Calculated properties

At the DFT (r2SCAN) level, LaCoIn₅ (P4/mmm, No. 123) shows a unit-cell edge length a of 4.635 Å and a c-axis lattice parameter of 7.633 Å. Measurements on it find a = 4.639, c = 7.615 Å.
According to r2SCAN0, neutral interstitial O (Oᵢ) in HfSn₂S₃Se₃ (R3, No. 146) (supercell of 36 atoms) has a computed widest DOS gap near the Fermi level E_F of 2.051 eV and a computed ε(lowest unoccupied) − ε(highest occupied) of 2.051 eV.
At the hybrid DFT (HSE06) level, W on the Zr site (WZr) (site 1 of 2) in Hf₂Zr₂NbN₅ (C2, No. 5) (1/6 substitution) shows a mean density of states in a window of roughly ±0.4 eV centred on E_F of 0.246 states/eV per atom.
According to HSE12s, Hf₂TiS₄Se₂ (C2/m, No. 12) (remark: doubtful: the run may have ended in a false, metastable or unconverged electronic or spin state) has a computed band gap of 1.09 eV.
At the PBEsol+SOC level, NiWO4 (P2/c) (remark: not the ground state) shows a largest on-site spin moment of 1.541 Bohr magnetons and a magnitude of the largest atomic orbital magnetic moment of 0.163 Bohr magnetons. Measurements on it find an ordered moment of 2.25 μB (for Ni, by neutron diffraction, on a single crystal).
At the hybrid DFT (HSE06) level, Zr on the Nb site (ZrNb) (next to 12 Co, 1 Nb and 3 W) in TaNb₂WCo₈ (P3m1, No. 156) (1/6 substitution) shows a mean density of states in a window of roughly ±0.4 eV centred on E_F of 0.792 states/eV per atom.
According to HISS, a (101)-cut slab of RuIrCu (roughly 10 Å in thickness, outermost Cu sites occupied by Ag) has an electron work function of 4.53 eV.
At the DFT (r2SCAN) level, a neutral Ca antisite on the Al site (CaAl) in CaMg₈Al₄ (C2/m, No. 12) (supercell of 26 atoms) shows an avg. 1NN radial relaxation around the defect (+ outward, − inward) of 0.126 Å and a maximum host-atom displacement of 0.172 Å.
According to OFR2, ordered YGa₀.₇₅Al₀.₂₅ (Pmm2, No. 25) has a mean density of states in a window of roughly ±0.4 eV centred on E_F of 0.774 states/eV per atom.
According to HSEsol, a (010)-oriented surface of orthorhombic barium vanadium sulfide (22.8 Å thick film) has a largest on-site spin moment of 1.078 Bohr magnetons.
At the hybrid DFT (HSE06) level, a (010)-oriented surface of Hf₂ZrIn₃ (Cmmm, No. 65) (6.6 Å thick film) (remark: doubtful: it includes the strain energy of another functional's geometry) shows an E_surf of 1.48 J m-2.
At the DFT (r2SCAN) level, NaGa₅S₉ (P1, No. 1) (two widely spaced dopants) (remark: doubtful) shows a pair binding energy (negative = bound) of 1.184 eV.
According to vdW-DF-C09, ScTiCu4InGa (P4/mmm) has a mean density of states in a window of roughly ±0.4 eV centred on E_F of 0.644 states/eV per atom.
According to HISS, InGa₆P₄As₃ (Cm, No. 8) has a computed widest DOS gap near the Fermi level E_F of 2.035 eV and a computed ε(lowest unoccupied) − ε(highest occupied) of 2.035 eV.
At the hybrid DFT (HSE06) level, the (100) surface of Fe5Ga (C2/m) (10.3 Å film) shows a mean density of states in a window of roughly ±0.2 eV centred on E_F of 0.305 states/eV per atom, a near-E_F spin polarization of -12.58 % and a largest on-site spin moment of 3.135 Bohr magnetons.
According to vdW-DF2, a (001)-oriented surface of Ti₅Ni₆Al (Immm, No. 71) (12.0 Å thick film) has a mean density of states in a window of roughly ±0.2 eV centred on E_F of 1.256 states/eV per atom.
At the DFT (r2SCAN) level, Sb substituting for Se in plumboselite (Pb3SeO5) (Cmc21) (1 in 4) shows a M_tot per cell of 1 Bohr magnetons and a largest on-site spin moment of 0.196 Bohr magnetons.
According to DFT (r2SCAN), a neutral Pd antisite on the Pt site (PdPt) in PtPdSi (Pnma, No. 62) (relative to the pure elements, supercell of 24 atoms) has an energy of formation of 0.17 eV.
At the rVV10 level, ZrSn₄S₁₀ (C2/m, No. 12) shows a volume per atom of 23.6 Å³/atom.
At the DFT (r2SCAN) level, a neutral Cs interstitial (Csᵢ) in Cs₂Cu₃HfF₁₂ (R3̄m, No. 166) (supercell of 36 atoms) (remark: not the ground state) shows a maximum host-atom displacement of 1.520 Å.
At the AM05 level, a (010)-oriented surface of Ru₃CuAl₈ (Immm, No. 71) (12.5 Å thick film) shows a mean density of states in a window of roughly ±0.2 eV centred on E_F of 0.220 states/eV per atom.
According to hybrid DFT (HSE06), a neutral Si-on-Ge antisite in La6SiGe2Se3 (C2/m) (36-atom cell, from the pure elements) (remark: doubtful: it includes the strain energy of another functional's geometry) has an energy of formation of 0.46 eV.
At the DFT (r2SCAN) level, the neutral P vacancy (VP) in GaBNP (Pmc2₁, No. 26) (supercell of 32 atoms) shows a maximum host-atom displacement of 0.409 Å.
According to rVV10, a two-dimensional crystal of MoReS₃Se (P2/m, No. 10) (1-layer) has a cleavage energy E_cl of 0.50 J m-2.